Computed values

r²SCAN gives PtHfO4 [Cmmm] an ion-clamped dielectric constant (r²SCAN) of 6.25.

r²SCAN predicts that GeSiS4 [I-4] has an ion-clamped dielectric constant (r²SCAN) of 5.15.

In the lab, LaAlO3 (R-3c) shows an electronic permittivity of 4.51 (perovskite, single crystal, FTIR reflectivity with factorized TO-LO fit). r²SCAN gives rhombohedral lanthanum aluminate an ion-clamped dielectric constant (r²SCAN) of 4.40.

r²SCAN gives SrPtH4 [Immm, #71] an ion-clamped dielectric constant (r²SCAN) of 4.94.

r²SCAN gives TbInF4 [Cm] an ion-clamped dielectric constant (r²SCAN) of 3.31.

r²SCAN gives Be2AlF7 [C2] an ion-clamped dielectric constant (r²SCAN) of 1.89.

r²SCAN gives CaSnTe2 [P4/nmm, #129] an ion-clamped dielectric constant (r²SCAN) of 20.58.

r²SCAN gives Nb2MoO8 [P2_1, #4] an ion-clamped dielectric constant (r²SCAN) of 5.80.

r²SCAN gives Cs2SnBr2F2 [Pnma, #62] an ion-clamped dielectric constant (r²SCAN) of 2.99.

r²SCAN gives SnP2Se3S3 [R3, #146] an ion-clamped dielectric constant (r²SCAN) of 7.41.

r²SCAN predicts that LaNiSbO6 [P312, #149] has an ion-clamped dielectric constant (r²SCAN) of 5.36.

r²SCAN gives CdCN2 [P63/mmc] an ion-clamped dielectric constant (r²SCAN) of 4.13.

r²SCAN gives RbBiO2 [C2/c, #15] an ion-clamped dielectric constant (r²SCAN) of 3.85.

r²SCAN predicts that magnesium cyanamide [R-3m, #166] has an ion-clamped dielectric constant (r²SCAN) of 3.22.

r²SCAN predicts that LiMgScWN4 [Pc, #7] has an ion-clamped dielectric constant (r²SCAN) of 5.81.

r²SCAN gives Ca3CdO4 [I4/mmm, #139] an ion-clamped dielectric constant (r²SCAN) of 3.99.